TlVOBr₃Cl (space group P1, No. 1) by PBEsol → calculated minimum vertical band gap 0.457 eV
terbium manganese cobalt silicide (Tb₂MnCo₃Si₄) (space group C222, No. 21) by PBEsol → average distance from Co to its 4 nearest neighbors 2.251 Å
MgCN₂ (space group Pnma, No. 62), at 1.5 GPa by r²SCAN → cell parameter a 10.74 Å, length of lattice vector b 3.234 Å, unit-cell edge length c 4.762 Å, density 2.583 g cm⁻³, mean NN distance 1.459 Å, min. N–1NN distance 1.222 Å
B₅As₂P₃ (space group R3m, No. 160) by r²SCAN+D3(BJ)-ATM → mean high-frequency relative permittivity 8.970, direction-averaged n(0) 2.995, linear birefringence (e-ray index minus o-ray index) 0.011
D022 VNi₃, +1.6% uniaxial strain along [001] by r²SCAN → lowest optical phonon frequency at Γ (imaginary shown as negative) 209.2 1/cm
barium hafnium lead oxide (Ba₃Hf₂PbO₉) (space group P3̄m1, No. 164) by r²SCAN+rVV10 → enthalpy of formation -3.2 eV/atom
SrZnAsI (space group R-3m) by HSE06+D3 → calculated electronic band gap 1.3 eV
Mg2LuAs2 (space group P-3m1) by r²SCAN → bulk modulus 73 GPa
intermetallic VIr₂Ni₂ (space group C2/m, No. 12) by r²SCAN (remark: doubtful: the average over energy may be far from the value at the Fermi level itself, and can even change the other way) → average DOS within approximately ±0.2 eV of the Fermi level 1.216 states/eV per atom
barium calcium telluride (Ba₃CaTe₄) (space group Cmmm, No. 65), +2% biaxial strain in the (001) plane by mBEEF → atomic volume 43 Å3/atom
NiPt3Si8 (space group Pm-3m) by HSE06 → atomic volume 15 Å3/atom
intermetallic V₅Pt (space group Cmmm, No. 65) by AM05 → average DOS within approximately ±0.2 eV of the Fermi level 0.855 states/eV per atom
K4NaAg3O4 (space group I-42m) by MACE-MPA-0 (machine-learned potential) → atomic volume 18 Å3/atom
SrInGaSnO6 (space group R3), on the lattice of SrAlInSnO6 by r²SCAN → calculated electronic band gap 2.5 eV
Hf₂Zr₂CN₃ (space group P4mm, No. 99) by optB88-vdW → average DOS within approximately ±0.2 eV of the Fermi level 0.299 states/eV per atom
intermetallic VTa₂Nb₂ (space group P1̄, No. 2) by PBEsol → average DOS within approximately ±0.4 eV of the Fermi level 1.406 states/eV per atom
platinum aluminum germanide (PtAlGe) (space group F4̄3m, No. 216) by HSE06 → atomic volume 17 Å3/atom
wolframite-type NiMoO₄, +2% biaxial strain in the (010) plane, other dimensions held by PBEsol (remark: not the ground state; without LO-TO splitting) → highest phonon wavenumber at q = 0 (without LO–TO splitting) 762 1/cm; vs measured: unstrained NiMoO4 (P2/c): highest zone-centre phonon 852 cm⁻¹ (polycrystal, 295 K, Raman spectroscopy)
rutile GeO2 (space group P42/mnm), -2.25% biaxial strain in the (110) plane by optB88-vdW → strain energy 18.67 meV per atom, average in-plane normal stress (+ tensile, − compressive) -13.96 GPa
intermetallic RbIn₂ (space group Imma, No. 74) by PBEsol (remark: without LO-TO splitting) → highest phonon wavenumber at q = 0 (without LO–TO splitting) 119 1/cm
HfTaSi (space group P4/nmm) by HSE06 → lowest optical phonon frequency at Γ (imaginary shown as negative) 103.1 1/cm
mercury zinc telluride (HgZnTe₂) (space group R3m, No. 160) by r²SCAN → lowest optical phonon frequency at Γ (imaginary shown as negative) 17.59 1/cm
Ba2Au (space group R-3m), on the lattice of Ba2Pt by r²SCAN → average DOS within approximately ±0.2 eV of the Fermi level 0.971 states/eV per atom, mean magnitude of the group velocity on the Fermi surface 3.646 10⁵ m/s, ħω_p (directional average) 3.043 eV, ab-plane unscreened plasma frequency 2.739 eV, c-axis unscreened plasma energy 3.574 eV, orientation-averaged ρλ product 21.99 10⁻¹⁶ Ω m²
SnGe₃Si₆ (space group R3m, No. 160), +2.4% biaxial strain in the (0001) plane, other dimensions held by r²SCAN+SOC → strain energy 15.52 meV per atom, average in-plane normal stress (+ tensile, − compressive) 4.410 GPa